Calculated properties

β-SrSi2 (I41/amd) by DFT (PBE) -> volume per atom 22.9 Å³/atom [experiment: volume 22.63 Å³/atom (diffraction)]